According to r2SCAN meta-GGA, orthorhombic Sn$_{3}$Mg$_{2}$Se$_{2}$Te$_{3}$ (Immm, #71) (biaxial ε$_{∥}$ = -1.5%, (001) plane) has a calculated minimum direct band gap of 0.535 eV.

As measured, unstrained V2O5 (Pmmn) has a smallest direct gap of 2.3 eV (powder, diffuse reflectance). At the revPBE0 level, alpha-V$_{2}$O$_{5}$ ([010], [001] shear strain component = +0.75%) shows a calculated minimum direct band gap of 4.351 eV.